Calculated properties

A free-standing 2D crystal of Bi₂Sb₂TeSe₅ was studied in PBE+D3(BJ) (remark: doubtful: it includes the strain energy of another functional's geometry), where its alloy formation energy referenced to the corresponding BiSbTe₃ and BiSbSe₃ sheets equals 24.54 meV per atom.
The (10-10) surface of CdS (P63mc) (3.6 Å film) was studied in HSE06 hybrid DFT, where its electron affinity equals 3.49 eV. Experiment gives CdS (wurtzite, P63mc) an electron affinity of 4.73 eV.
Within PET-OMat-S (machine-learned potential), Cu substituting for Pt (next to 4 Ge, 4 Pt and 2 Si) in Pt2GeSi (Pmc21) (1 in 16) is found to have a substitutional energy of 1.24 eV.
Within DFT (PBEsol), PtPdTe₄ (P2₁/c) (remark: doubtful) is found to have an arithmetic mean of the Voigt and Reuss shear moduli of 29.01 GPa, a polycrystalline Young's modulus (Hill) of 79.24 GPa, an isotropic Poisson ratio (VRH) of 0.366, a v_L (polycrystal) of 3.810 km s⁻¹, a v_t (polycrystal) of 1.752 km s⁻¹ and a θ_D from elastic constants of 204.4 K.
A film, in (001) orientation, of SiO₂ (about 9 Å thick, with S for the outermost O) was studied in HSE06@PBE, where its VBM depth below vacuum equals 7.91 eV.
Within HSE06@PBE, RbGeCl₃ (P2₁/m) is found to have a computed minimum direct energy gap of 4.533 eV. As measured, RbGeCl3 (P21/m) has an optical gap of 3.9 eV (powder, UV-visible absorption edge).
Ge₃CSi₁₂ (Pm) was studied in DFT (PBEsol), where its average distance from Ge to its 4 nearest neighbors equals 2.382 Å and its average distance from C to its 4 nearest neighbors equals 2.066 Å.
A substitutional Se impurity at the P site in Ca₂SnPCl₃ (P4/mmm) (1 in 4) was studied in r2SCAN meta-GGA (remark: doubtful: it includes the strain energy of another functional's geometry), where its substitutional energy equals -0.87 eV.
Within r²SCAN+D3(BJ), Sn2GeSe6 (C2/m) is found to have a hole effective mass (harmonic mean over directions) of 0.427 m_e.
Within DFT (PBE), SrAu₅ (P6/mmm) is found to have a DOS near E_F (about ±0.4 eV) of 0.345 states/eV per atom.
The (010) surface of double perovskite LiLa₂TaO₆ (8.6 Å film) was studied in DFT (PBEsol), where its electron affinity equals 2.07 eV.
The (001) surface of Ti₂Ag (I4/mmm) (6.0 Å film) was studied in DFT (PBE), where its DOS near E_F (about ±0.2 eV) equals 2.407 states/eV per atom.
Within r2SCAN meta-GGA, a neutral Sb-on-As antisite in ordered InAs₀.₅Sb₀.₅ (P3m1) (36-atom cell) is found to have a mean outward NN displacement Δr around the defect of 0.134 Å and a maximum host-atom displacement of 0.143 Å.
Within DFT (PBEsol), a substitutional As impurity at the Ge site (next to 1 Ge and 3 Sn) in ordered Ge₀.₇₅Sn₀.₂₅ (P3m1) (1 in 27) is found to have a DOS near E_F (about ±0.4 eV) of 0.158 states/eV per atom.
Within r2SCAN meta-GGA, a substitutional B impurity at the Al site in gamma-TiAl (P4/mmm) (6.25% B) is found to have a DOS near E_F (about ±0.4 eV) of 0.753 states/eV per atom.
Within DFT (PBE), a film, in (100) orientation, of Pd₃In (about 8 Å thick ({110} on the underlying tetragonal axes), with Ta for the outermost In) is found to have a workfunction of 4.42 eV.
Within r2SCAN meta-GGA, ZnIn₂TeSe₃ (Cm) is found to have an average distance from Se to its 3 nearest neighbors of 2.571 Å and an average distance from Te to its 3 nearest neighbors of 2.744 Å.
Within DFT (PBEsol), Na3LiGe8N12 (Cm) is found to have a computed band gap of 2.56 eV.
Ba₃SrZr₂Sn₂O₁₂ (I4mm) was studied in MACE-MPA-0 (machine-learned potential) (remark: doubtful: the cell and its end members may not have kept one structure), where its enthalpy of mixing ΔH_mix from the P4/mmm end members Ba₂ZrSnO₆ and Sr₂ZrSnO₆ equals 0.603 meV per atom.
Within DFT (PBEsol), the (001) surface of rock salt SnSe (9.1 Å film) is found to have a VBM depth below vacuum of 4.29 eV. In the lab, SnSe (orthorhombic (GeS-type, Pnma)) shows an ionisation energy of 4.92 eV ((100) face, XPS secondary cut-off).
Within GW (G0W0@PBE), cubic SrTiO3 (Pm-3m) is found to have a computed band gap of 3.49 eV. Experiment gives it a band gap of 3.2 eV (298 K).
Within MACE-MPA-0+D3(BJ) (machine-learned potential), Hg₂Al₃InTe₈ (C2) is found to have an incompressibility of 34 GPa.
A substitutional Se impurity at the Te site (site 3 of 4) in MoTe₂ (P2₁/m) (1 in 16) was studied in PBE+D3(BJ), where its DOS near E_F (about ±0.4 eV) equals 0.364 states/eV per atom.
Within HSE06@PBE, WMoSe₃Te (Pmc2₁) is found to have a computed minimum direct energy gap of 1.387 eV.